Computed values

ScNiSn (F$\bar{4}$3m, #216)
functional: PET-OMAD-S (machine-learned potential)
volume: 18.8 Å³ per atom
expt.: ScNiSn (Pnma): volume 18.03 Å³/atom (diffraction)

Sn$_2$S$_3$ (C2/m, #12)
functional: r2SCAN+rVV10
density of states within about 0.2 eV of the Fermi level: 0.223 states/eV per atom

Hf$_2$AsP (R3m, #160)
functional: MACE-MPA-0 (machine-learned potential)
shear modulus (Hill average): 82.63 GPa
Young's modulus (Hill average): 204.9 GPa
elastic constant C11: 226.1 GPa
elastic constant C12: 57.36 GPa
elastic constant C13: 98.48 GPa
elastic constant C33: 225.5 GPa

TiTaMoIr (F$\bar{4}$3m, #216)
functional: GGA-PBEsol
volume: 15.4 Å³ per atom

Li$_2$HgSnSeTe$_3$ (Cm, #8)
functional: MACE-MPA-0 (machine-learned potential)
remark: without LO-TO splitting
top optical phonon: 325 cm⁻¹

PtPdCuSn (I$\bar{4}$m2, #119)
functional: rev-vdW-DF2
density of states within about 0.2 eV of the Fermi level: 0.345 states/eV per atom
mean Fermi velocity: 7.716 10⁵ m/s

SrHgSn (P6$_3$mc, #186), -1% uniaxial deformation along [0001]
functional: HSE
lowest optical phonon at the zone centre (negative if imaginary): 50.22 cm⁻¹

rock-salt ScSe
functional: SevenNet-0 (machine-learned potential)
volume: 20.6 Å³ per atom
expt.: volume 20.09 Å³/atom (diffraction)